First-principles data

Calculations on ZrNb3O8 (P2/m) with SevenNet-0 (machine-learned potential) yield a shear modulus (Hill average) of 56.70 GPa, a Young's modulus (Hill average) of 155.6 GPa, a Poisson's ratio (Hill average) of 0.372, a longitudinal speed of sound in a polycrystal of 7.142 km/s, a transverse speed of sound in a polycrystal of 3.220 km/s and an elastic Debye temperature of 464.6 K.
With rSCAN, we obtain for AgCu2Sn (P-6m2) (+1.6% (0001) biaxial strain, out-of-plane dimension fixed) a density of states within about 0.2 eV of the Fermi level of 0.403 states/eV per atom and a mean Fermi velocity of 9.622 10⁵ m/s.
Calculations on MgZnO2 (R3m) ((0001) in-plane biaxial strain of -3%) with HSE06@PBE yield a calculated band gap of 3.4 eV. Experimentally, MgZnO2 (alloy, P63mc) has a band gap of 4.5 eV (film).
With HSEsol, we obtain for Ga5P2As3 (R3m) a calculated smallest direct gap of 1.743 eV. In experiments on GaAs0.6P0.4 (alloy, F-43m), the band gap is 1.91 eV (300 K).
Calculations on KLaSiS4 (P21/m) (-1% [100] uniaxial strain) with GGA-PBEsol (remark: doubtful) yield a hole mass (harmonic mean over directions) of 0.625 m_e.
With GFN1-xTB (tight binding), we obtain for Ga3AlN4 (P3m1) ((10-10) in-plane biaxial strain of -1.2%) a volume of 13 Å³/atom.
Calculations on a two-dimensional crystal of Bi2Te2Se (+1.6% in-plane biaxial strain) with GGA-PBE yield a mean electron mass of 0.09 m_e.
Calculations on rocksalt potassium fluoride with B3LYP yield a calculated smallest direct gap of 8.479 eV. When it is measured, the band gap is 10.5 eV.
With MACE-MPA-0 (machine-learned potential), we obtain for GdLiAl3 (I4mm) a bulk modulus of 63 GPa.
With DFT-LDA, we obtain for TaVO5 (Pm) a lattice constant a of 3.740 Å, a lattice constant b of 3.604 Å, a lattice constant c of 6.292 Å, a density of 6.209 g/cm³, a mean distance to the nearest neighbour of 1.814 Å and a β of the conventional cell of 100.5 °.
Calculations on AlLuO3 (P3m1) with GW (G0W0@PBE) (remark: doubtful: the result may have an error that comes from the set-up or the analysis) yield a calculated smallest direct gap of 2.180 eV.
Calculations on MnInO3 (R3m) with GGA-PBEsol (remark: not the ground state) yield a density of 6.292 g/cm³, a mean distance to the nearest neighbour of 1.976 Å, a lattice constant a of 3.348 Å, a lattice constant c of 17.76 Å and a mean distance from the Mn site to its 5 nearest neighbours of 1.929 Å.
With optB88-vdW, we obtain for Hf2Ta3NbC6 (Cm) a density of states within about 0.4 eV of the Fermi level of 0.301 states/eV per atom.
Calculations on ScNbSe4 (P-6m2) (+2.4% (0001) biaxial strain, out-of-plane dimension fixed) with optB86b-vdW yield a calculated band gap of 0.0 eV.
With GGA-PBE, we obtain for FeSi-type RuSi (P213) a volume of 13 Å³/atom.
With rev-vdW-DF2, we obtain for Mo2SeTe3 (P3m1) ((0001) in-plane biaxial strain of -0.5%) a volume of 24 Å³/atom.
Calculations on Sc3InO6 (R3) with GGA-PBE yield a volume of 12 Å³/atom.
Calculations on TiPdZn2 (P4/mmm) (+1.6% (100) biaxial strain, out-of-plane dimension fixed) with GGA-PBE yield a density of states within about 0.2 eV of the Fermi level of 0.827 states/eV per atom and a mean Fermi velocity of 3.416 10⁵ m/s.
Calculations on vacancy-ordered double perovskite cesium chlorostannate (at 0.5 gigapascals) with SCAN yield a calculated band gap of 3.1 eV. In the lab, Cs2SnCl6 (Fm-3m) at ambient pressure shows an optical gap of 4.89 eV (powder, diffuse reflectance).
Calculations on CdZnSn2O6 (R3) (R3 order with 46% unlike pairs) with MACE-MPA-0+D3(BJ) (machine-learned potential) yield a volume of 12 Å³/atom.
With HSE06@PBE, we obtain for MgZn2O3 (Cm) (Cm-type order, 39% pairs of dissimilar atoms) a calculated smallest direct gap of 3.285 eV. In experiments on MgZn2O3 (alloy, P63mc), the band gap is 3.99 eV (film, optical transmission).
Calculations on AlB2 (aluminium diboride) (P6/mmm) ((0001) in-plane biaxial strain of -4.5%) with MACE-MPA-0 (machine-learned potential) yield a volume of 8 Å³/atom.
With GGA-PBEsol, we obtain for NaLaHf2O6 (Amm2) a density of 7.569 g/cm³, a mean distance to the nearest neighbour of 2.130 Å, a lattice constant a of 8.206 Å, a lattice constant b of 5.709 Å, a lattice constant c of 5.759 Å and a mean distance from the Hf site to its 6 nearest neighbours of 2.050 Å.
With PET-OMat-S (machine-learned potential), we obtain for In2TeS (R-3m) (remark: without LO-TO splitting) a top optical phonon of 118 cm-1.